Computed values

Q: What does rev-vdW-DF2 give for Ge8SSe3Te4 in No. 6?
A: The lattice constant a is 8.790 Å, the lattice constant b is 4.054 Å, the lattice constant c is 11.58 Å, the density is 5.477 g/cm³, the mean distance to the nearest neighbour is 2.629 Å and the β of the conventional cell is 91.16 °.

Task: estimate the PBEsol result for In2GeSiO7 in Cm.
Answer: lattice constant a 6.580 Å, lattice constant b 8.747 Å, lattice constant c 4.843 Å, density 5.388 g/cm³, mean distance to the nearest neighbour 1.761 Å and β of the conventional cell 102.0 °

Q: What does PBE give for Ba4Ni9In13 intermetallic in No. 187?
A: The lattice constant a is 12.21 Å and the lattice constant c is 4.453 Å.

Task: estimate the r²SCAN result for Mg6Sb3As in No. 166 (P = 4 GPa).
Answer: lattice constant a 8.820 Å, lattice constant c 11.33 Å, density 3.825 g/cm³, mean distance to the nearest neighbour 2.664 Å, shortest distance from As to its first shell of neighbours 2.621 Å and longest distance from As to its first shell of neighbours 2.621 Å

Task: estimate the PBE result for MgPtO2 in R-3m.
Answer: lattice constant a 2.964 Å, lattice constant c 18.37 Å, density 8.956 g/cm³, mean distance to the nearest neighbour 1.966 Å, shortest distance from Pt to its first shell of neighbours 1.939 Å and longest distance from Pt to its first shell of neighbours 1.939 Å

Task: estimate the PBE result for the lanthanum manganese silicide La2MnSi3 in No. 191.
Answer: lattice constant a 8.327 Å and lattice constant c 4.361 Å

Task: estimate the PBEsol result for NbSi7C8 in P3m1.
Answer: lattice constant a 3.103 Å, lattice constant c 20.70 Å, density 3.710 g/cm³ and mean distance to the nearest neighbour 1.901 Å

Q: What does PBEsol give for magnesium antimonide in No. 164?
A: The lattice constant a is 4.552 Å, the lattice constant c is 7.175 Å, the density is 4.081 g/cm³ and the mean distance to the nearest neighbour is 2.874 Å.
Experiment gives Mg3Sb2 (P-3m1) a = 4.573, c = 7.229 Å (trigonal A-type La2O3 structure, 298 K) and a density of 4 g/cm³ (hexagonal).

Q: What does PBE give for the molybdenum manganese phosphide Mo6Mn6P7 in No. 174?
A: The lattice constant a is 9.362 Å and the lattice constant c is 3.307 Å.

Q: What does PBE give for MgGePBi in No. 160 (P = 2 GPa)?
A: The lattice constant a is 3.557 Å, the lattice constant c is 27.54 Å, the density is 5.561 g/cm³, the mean distance to the nearest neighbour is 2.590 Å, the shortest distance from Mg to its first shell of neighbours is 2.516 Å and the longest distance from Mg to its first shell of neighbours is 2.516 Å.

Q: What does PBEsol give for PtCoO2 in R-3m (+1% uniaxial strain along [0001])?
A: The lattice constant a is 2.798 Å, the lattice constant c is 17.91 Å, the density is 11.74 g/cm³, the mean distance to the nearest neighbour is 1.918 Å, the shortest distance from Pt to its first shell of neighbours is 2.004 Å and the longest distance from Pt to its first shell of neighbours is 2.004 Å.
Experimentally, unstrained PtCoO2 (delafossite, R-3m) has a = 2.82, c = 17.8 Å.

Q: What does PBE give for monoclinic aluminum niobate in No. 12 (ε_[100] = +1%, uniaxial)?
A: The lattice constant a is 12.37 Å, the lattice constant b is 3.777 Å, the lattice constant c is 6.528 Å, the density is 4.213 g/cm³, the mean distance to the nearest neighbour is 1.871 Å and the shortest distance from Al to its first shell of neighbours is 1.866 Å.
When AlNbO4 (C2/m) is measured, a = 12.156, b = 3.735, c = 6.489 Å (X-ray powder diffraction, on the paper's own axes).

Q: What does PBEsol give for TlInP2 in R3m?
A: The lattice constant a is 4.203 Å, the lattice constant c is 20.58 Å, the density is 6.029 g/cm³ and the mean distance to the nearest neighbour is 2.560 Å.

Q: What does rev-vdW-DF2 give for MnNiP2S6 in C2?
A: The lattice constant a is 5.884 Å, the lattice constant b is 10.20 Å, the lattice constant c is 6.613 Å, the density is 3.220 g/cm³, the mean distance to the nearest neighbour is 2.135 Å and the β of the conventional cell is 107.0 °.

Task: estimate the r²SCAN result for the niobium vanadium oxide NbVO4 in No. 65.
Answer: lattice constant a 6.507 Å, lattice constant b 6.603 Å, lattice constant c 3.081 Å, density 5.213 g/cm³, mean distance to the nearest neighbour 1.984 Å and shortest distance from Nb to its first shell of neighbours 1.961 Å

Task: estimate the PBE result for LiMnAsO4 in I-4.
Answer: lattice constant a 4.979 Å, lattice constant c 7.952 Å, density 3.383 g/cm³, mean distance to the nearest neighbour 1.819 Å, shortest distance from O to its first shell of neighbours 1.727 Å and longest distance from O to its first shell of neighbours 1.727 Å

Q: What does LDA give for RePt9 in P-6m2 (at 12 GPa)?
A: The lattice constant a is 2.698 Å, the lattice constant c is 22.50 Å, the density is 22.73 g/cm³, the mean distance to the nearest neighbour is 2.678 Å, the shortest distance from Pt to its first shell of neighbours is 2.629 Å and the longest distance from Pt to its first shell of neighbours is 2.771 Å.

Q: What does r2SCAN+D3(BJ) give for the magnesium tin oxide MgSn5O6 in No. 6 (P = 5 GPa)?
A: The lattice constant a is 5.551 Å, the lattice constant b is 3.144 Å, the lattice constant c is 11.24 Å, the density is 6.151 g/cm³, the mean distance to the nearest neighbour is 2.057 Å and the shortest distance from Mg to its first shell of neighbours is 1.919 Å.

Task: estimate the PBE result for the magnesium cadmium tin oxide MgCd2SnO4 in No. 38.
Answer: lattice constant a 3.744 Å, lattice constant b 7.053 Å, lattice constant c 9.459 Å, density 5.742 g/cm³ and mean distance to the nearest neighbour 2.074 Å

Q: What does PBEsol give for the niobium tungsten silicide NbW2Si6 in No. 21?
A: The lattice constant a is 4.670 Å, the lattice constant b is 8.035 Å, the lattice constant c is 6.535 Å, the density is 8.520 g/cm³, the mean distance to the nearest neighbour is 2.544 Å and the shortest distance from Si to its first shell of neighbours is 2.532 Å.

Q: What does PBE give for the magnesium cadmium zinc oxide MgCd2Zn3O6 in No. 21 ((010) in-plane biaxial strain of -1%)?
A: The lattice constant a is 4.752 Å, the lattice constant b is 14.56 Å, the lattice constant c is 4.747 Å, the density is 5.472 g/cm³, the mean distance to the nearest neighbour is 2.037 Å and the shortest distance from Zn to its first shell of neighbours is 2.012 Å.

Q: What does PBE give for Mn3Co3Sn2 in Amm2 (-3% biaxial strain in the (001) plane)?
A: The lattice constant a is 4.195 Å, the lattice constant b is 5.369 Å, the lattice constant c is 9.511 Å, the density is 8.977 g/cm³, the mean distance to the nearest neighbour is 2.515 Å and the shortest distance from Co to its first shell of neighbours is 2.462 Å.

Task: estimate the PBE result for Ca2ZnN2 in I4/mmm (+1.2% uniaxial strain along [110]).
Answer: lattice constant a 3.612 Å, lattice constant c 12.56 Å, density 3.517 g/cm³, mean distance to the nearest neighbour 2.059 Å, shortest distance from Ca to its first shell of neighbours 2.390 Å and longest distance from Ca to its first shell of neighbours 2.582 Å
Measurements on unstrained Ca2ZnN2 (I4/mmm) find a = 3.583, c = 12.658 Å.

Task: estimate the PBEsol result for PdNi6Cu2Sn3 intermetallic in No. 164 (P = 1.5 GPa).
Answer: lattice constant a 4.180 Å, lattice constant c 10.29 Å, density 10.05 g/cm³, mean distance to the nearest neighbour 2.516 Å, shortest distance from Ni to its first shell of neighbours 2.492 Å and longest distance from Ni to its first shell of neighbours 3.124 Å

Q: What does PBEsol give for the magnesium zinc selenide MgZnSe2 in No. 166?
A: The lattice constant a is 3.792 Å, the lattice constant c is 18.59 Å, the density is 5.330 g/cm³ and the mean distance to the nearest neighbour is 2.663 Å.

Q: What does PBEsol give for the bismuth ruthenium titanium oxide Bi2RuTiO6 in No. 123?
A: The lattice constant a is 5.514 Å, the lattice constant c is 3.954 Å, the density is 9.155 g/cm³ and the mean distance to the nearest neighbour is 2.109 Å.

Q: What does r2SCAN+D3(BJ) give for ReW3S4Se4 in No. 156 ((0001) in-plane biaxial strain of +1%)?
A: The lattice constant a is 3.267 Å, the lattice constant c is 25.19 Å, the density is 8.430 g/cm³, the mean distance to the nearest neighbour is 2.448 Å, the shortest distance from W to its first shell of neighbours is 2.420 Å and the longest distance from W to its first shell of neighbours is 2.532 Å.

Task: estimate the r²SCAN result for indium triphosphide in No. 166.
Answer: lattice constant a 7.478 Å, lattice constant c 10.11 Å, density 4.230 g/cm³ and mean distance to the nearest neighbour 2.312 Å
When it is measured, a = 7.449, c = 9.885 Å.

Task: estimate the rev-vdW-DF2 result for SnPb4Se4Te in No. 160.
Answer: lattice constant a 4.391 Å, lattice constant c 53.76 Å, density 7.720 g/cm³, mean distance to the nearest neighbour 3.081 Å, shortest distance from Pb to its first shell of neighbours 3.082 Å and longest distance from Pb to its first shell of neighbours 3.230 Å

Task: estimate the PBE result for Er6Ni2Sn intermetallic in No. 71.
Answer: lattice constant a 9.192 Å, lattice constant b 9.579 Å and lattice constant c 10.07 Å

Q: What does LDA give for Cd4Te3Se in No. 215?
A: The lattice constant a is 6.324 Å, the density is 5.985 g/cm³ and the mean distance to the nearest neighbour is 2.691 Å.

Task: estimate the PBE result for CuAu-I-type MnNi.
Answer: lattice constant a 2.890 Å, lattice constant c 2.980 Å, density 7.581 g/cm³ and mean distance to the nearest neighbour 2.529 Å
Measurements on it find a = 2.6, c = 3.55 Å (L1_0, small primitive tetragonal cell).